Simulation summary

Hf3Zr2S8Te2 in Cm, monoclinic, isolated sheet, 2L by rVV10 -> E_vac − EF 5.22 eV
Cd2Zn4S2TeSe3 in C2, monoclinic by HSE06 hybrid DFT -> theoretical band gap Eg 1.01 eV
Au2ZnAl2 in Pmmn, orthorhombic, (010) surface, 6.5 Å thin film by HISS+SOC (remark: doubtful) -> E_vac − EF 4.56 eV
Mg2Au4Sn in C2/m, monoclinic, neutral gold-site vacancy (next to 8 Au and 6 Mg), 42-atom supercell by r2SCAN+SOC -> N(E) within ~0.4 eV of EF 0.287 states/eV per atom
Mg9In2Sn in P4/mmm, tetragonal by TPSS -> N(E) within ~0.4 eV of EF 0.388 states/eV per atom
AgAuCu2In8 in I4/mmm, tetragonal by HSE06 hybrid DFT -> bulk modulus 58 GPa
Sc5Te2 in Cmcm, orthorhombic by r2SCAN meta-GGA -> N(E) within ~0.4 eV of EF 0.965 states/eV per atom
TlGeF2Br in P-1, neutral Br vacancy, 30-atom cell by DD-r2SCANH -> theoretical HOMO-LUMO gap 2.300 eV, net spin magnetic moment per cell 1 Bohr magnetons, largest on-site spin moment 0.298 Bohr magnetons
In5Ga2As7 in R3m, rhombohedral, neutral indium-site vacancy (site 2 of 5), 42-atom supercell by HSE06 hybrid DFT -> theoretical HOMO-LUMO gap 0.000 eV, largest on-site spin moment 0.098 Bohr magnetons
Hf2TiVO8 in Pmmm, orthorhombic, neutral hafnium-site vacancy (site 2 of 2), 36-atom supercell by DFT (PBEsol) -> N(E) within ~0.4 eV of EF 0.078 states/eV per atom, spin polarisation of the electronic states near the Fermi level -36.87 %, net spin magnetic moment per cell 1 Bohr magnetons, largest on-site spin moment 0.445 Bohr magnetons
Sr4SSe3 in P2/c, monoclinic, neutral strontium-site vacancy (next to 1 S and 5 Se), 32-atom supercell, elemental reference states by MACE-MPA-0 (machine-learned potential) -> energy of formation 4.56 eV
C15 NbCr2 in Fd-3m, cubic, ruthenium dopant on a chromium site, substituted fraction x = 1/16 by r2SCAN meta-GGA -> N(E) within ~0.4 eV of EF 1.098 states/eV per atom
In2GaTeSe2, neutral gallium-site vacancy (next to 1 In and 3 Te) in a sheet, 36-atom supercell by r2SCAN meta-GGA -> net spin magnetic moment per cell 1 Bohr magnetons, largest on-site spin moment 0.290 Bohr magnetons
RuGa2 in Fddd, orthorhombic, (001) surface, 13.0 Å thin film by DFT (PBEsol) -> theoretical band gap Eg 0.00 eV [observed: bulk RuGa2 (Fddd): band gap 0.36 eV (polycrystal, 95% dense, Arrhenius fit of resistivity above 500 K)]
NbFeNiGa in I-4m2, neutral Fe-on-Nb antisite, 32-atom cell by r2SCAN+rVV10 -> spin polarisation of the electronic states near the Fermi level -9.15 %, largest on-site spin moment 2.790 Bohr magnetons
B2 VRu, (110) surface, 8.4 Å thin film by PET-OMat-S (machine-learned potential) -> surface energy γ 2.20 J m-2
Hf4VC5, (001)-oriented slab, ~11 Å thick ({100} of the parent cubic lattice) by PBEsol+DMFT -> theoretical band gap Eg 0.00 eV
IST in Immm, orthorhombic, (100) surface, 4.3 Å thin film by DFT (PBEsol) -> surface energy γ 0.37 J m-2
ScHfSn in P4/nmm, tetragonal, (100) surface, 8.4 Å thin film by HSE06 hybrid DFT -> N(E) within ~0.2 eV of EF 0.759 states/eV per atom
LuScAg4O8 in I-4, tetragonal by DFT (PBEsol) -> N(E) within ~0.4 eV of EF 0.514 states/eV per atom, mixing energy relative to ScAg2O4 and LuAg2O4 in the I41/a structure 1.491 meV per atom
CdZnS2 in Cm, monoclinic, (010) surface, 9.8 Å thin film by r2SCAN+D4 -> surface energy γ 0.59 J m-2
PtNi2CuAl2 in P4mm, (110) surface, 8.2 Å film by r2SCAN-L -> N(E) within ~0.2 eV of EF 0.535 states/eV per atom
Co2Cu2Al in R-3m, rhombohedral by r2SCAN meta-GGA -> ΔHf 0.11 eV atom⁻¹
LaScNiS3 in P21/m, monoclinic, (010) surface, 5.6 Å thin film by r2SCAN+rVV10 -> valence band maximum below the vacuum level 3.80 eV
Sr5Cu3 in Fmmm, Ag substituting for Cu (site 3 of 3), 1 in 12 by r2SCAN meta-GGA -> N(E) within ~0.4 eV of EF 0.669 states/eV per atom
Pt2PdSe6 in P-31m by r2SCAN meta-GGA (remark: doubtful: it includes the strain energy of another functional's geometry) -> ΔHf -0.40 eV atom⁻¹
Ga3N2P in Imm2, orthorhombic, (100) surface, 8.5 Å thin film by HSE06 hybrid DFT -> surface energy γ 0.99 J m-2
Ca3Cu4Si2 in C2/m, monoclinic, neutral native silicon interstitial, 27-atom supercell, elemental reference states by DFT-LDA (remark: doubtful: it includes the strain energy of another functional's geometry) -> energy of formation -0.34 eV
MnNiN2 in I-42d, tetragonal by HSE06 hybrid DFT -> N(E) within ~0.4 eV of EF 0.530 states/eV per atom
Hf3CoGe2 in Pnma, orthorhombic, (100) surface, 5.3 Å thin film by r2SCAN meta-GGA -> N(E) within ~0.2 eV of EF 0.760 states/eV per atom
Ba2SrV2O8 in R-3m, rhombohedral by LAK (remark: doubtful: it includes the strain energy of another functional's geometry) -> ΔHf -3.20 eV atom⁻¹
Ba2MnB2O6 in C2/m, monoclinic by HSE06 hybrid DFT (remark: not the ground state) -> largest on-site spin moment 4.461 Bohr magnetons